Simulation summary

1. Nb4AlC3 [P63/mmc, hexagonal]: rev-vdW-DF2 density of electronic states g(E) within roughly 0.4 eV on either side of the Fermi level 0.291 states/eV per atom
2. Fe3P2O10 [C2/m, monoclinic], uniaxially strained by +2% along [100]: BLYP density of electronic states g(E) within roughly 0.4 eV on either side of the Fermi level 0.305 states/eV per atom, electron spin polarization in an energy window around E_F -33.95 %, maximum site-projected spin moment 3.838 Bohr magnetons
3. W2MoVS8 [Pmm2, orthorhombic], under biaxial strain of +1.5% in the (010) plane: DFT-LDA density of electronic states g(E) within roughly 0.4 eV on either side of the Fermi level 0.234 states/eV per atom, energy relative to the unstrained structure 6.901 meV/atom, average of the two in-plane principal stresses (tension taken as positive) 4.297 GPa
4. Co2Pt3Si10 [I4/mmm, tetragonal]: DFT-LDA density of electronic states g(E) within roughly 0.4 eV on either side of the Fermi level 0.193 states/eV per atom
5. TaReS2Te2 [Imm2, orthorhombic], under biaxial strain of -1.5% in the (010) plane: r2SCAN meta-GGA density of electronic states g(E) within roughly 0.4 eV on either side of the Fermi level 0.439 states/eV per atom, energy relative to the unstrained structure 3.809 meV/atom, average of the two in-plane principal stresses (tension taken as positive) -1.732 GPa
6. TiWAlC [P-6m2, hexagonal], P-6m2 configuration, 33% heteroatomic pairs: DFT (PBE) density of electronic states g(E) within roughly 0.4 eV on either side of the Fermi level 0.476 states/eV per atom
7. W2MoIrO8 [Cmm2, orthorhombic]: DFT (PBEsol) density of electronic states g(E) within roughly 0.4 eV on either side of the Fermi level 0.513 states/eV per atom
8. Ta8C3N5 [Pmm2, orthorhombic], Pmm2 configuration, 42% heteroatomic pairs: DFT (PBE) density of electronic states g(E) within roughly 0.4 eV on either side of the Fermi level 0.346 states/eV per atom, energy measured from that of the Pmmm ordering with an unlike-pair fraction of 58% 7.559 meV/atom
9. W2Ni3Si [P63/mmc, hexagonal], uniaxially strained by -1.5% along [0001]: r2SCAN+rVV10 density of electronic states g(E) within roughly 0.4 eV on either side of the Fermi level 0.861 states/eV per atom, energy relative to the unstrained structure 4.002 meV/atom, uniaxial tensile stress (negative in compression) -7.277 GPa
10. NaMo6Se8 [R-3], +2.4% biaxial strain in the (0001) plane: MS2 density of electronic states g(E) within roughly 0.4 eV on either side of the Fermi level 0.541 states/eV per atom
11. RbAu4In6 [P-6m2, hexagonal]: DFT (PBEsol) density of electronic states g(E) within roughly 0.4 eV on either side of the Fermi level 0.333 states/eV per atom
12. ordered Ta0.5Nb0.5O2 [Pmmm, orthorhombic]: r2SCAN meta-GGA density of electronic states g(E) within roughly 0.4 eV on either side of the Fermi level 0.375 states/eV per atom
13. AlB5Sb6 [P-6m2, hexagonal]: r2SCAN+rVV10 (remark: doubtful) density of electronic states g(E) within roughly 0.4 eV on either side of the Fermi level 0.238 states/eV per atom
14. Hf2Ti6CN3 [C2/m, monoclinic], uniaxial [100] strain of -4.5%, laterally clamped: r2SCAN meta-GGA density of electronic states g(E) within roughly 0.4 eV on either side of the Fermi level 0.471 states/eV per atom, energy relative to the unstrained structure 29.43 meV/atom, uniaxial tensile stress (negative in compression) -16.20 GPa
15. beta-Fe2PO5: DFT (PBEsol) density of electronic states g(E) within roughly 0.4 eV on either side of the Fermi level 0.295 states/eV per atom, maximum site-projected spin moment 3.699 Bohr magnetons; vs expt.: Fe2PO5 (Pnma): ordered moment 4.22 μB (for Fe, the larger of two iron sites, at 12.1 K)
16. W3Mo3Co7 [R3m, rhombohedral]: BLYP density of electronic states g(E) within roughly 0.4 eV on either side of the Fermi level 1.097 states/eV per atom, electron spin polarization in an energy window around E_F -3.22 %, maximum site-projected spin moment 0.651 Bohr magnetons
17. Si8Ge3C3Sn2 [P3m1, trigonal]: DFT (PBE) density of electronic states g(E) within roughly 0.4 eV on either side of the Fermi level 0.206 states/eV per atom
18. Ge2Sn9C [P3m1, trigonal]: DFT (PBE) density of electronic states g(E) within roughly 0.4 eV on either side of the Fermi level 0.271 states/eV per atom
19. Pb5Si3C4 [Pm, monoclinic]: PBE+rVV10L density of electronic states g(E) within roughly 0.4 eV on either side of the Fermi level 0.293 states/eV per atom
20. MgFe6Ga6 [P6/mmm]: DFT (PBE) density of electronic states g(E) within roughly 0.4 eV on either side of the Fermi level 0.497 states/eV per atom, electron spin polarization in an energy window around E_F -27.83 %, maximum site-projected spin moment 1.835 Bohr magnetons
21. TaWMo2S8 [Pmm2, orthorhombic], uniaxial [001] strain of +1.6%, laterally clamped: PBE+D3(BJ) density of electronic states g(E) within roughly 0.4 eV on either side of the Fermi level 0.225 states/eV per atom, energy relative to the unstrained structure 2.944 meV/atom, uniaxial tensile stress (negative in compression) 3.486 GPa
22. HfTiSbP [P-3m1, trigonal], P3m1 configuration, 10% heteroatomic pairs: r2SCAN meta-GGA density of electronic states g(E) within roughly 0.4 eV on either side of the Fermi level 0.340 states/eV per atom, ΔE vs. P63mc order 6.121 meV/atom
23. Ta2W2Ge3Si5 [Pm], +3.6% uniaxial strain along [001]: r2SCAN meta-GGA density of electronic states g(E) within roughly 0.4 eV on either side of the Fermi level 0.253 states/eV per atom, energy relative to the unstrained structure 22.31 meV/atom, uniaxial tensile stress (negative in compression) 13.12 GPa
24. violarite (FeNi2S4) [Fd-3m, cubic], under biaxial strain of -1.5% in the (111) plane: DFT-LDA density of electronic states g(E) within roughly 0.4 eV on either side of the Fermi level 0.529 states/eV per atom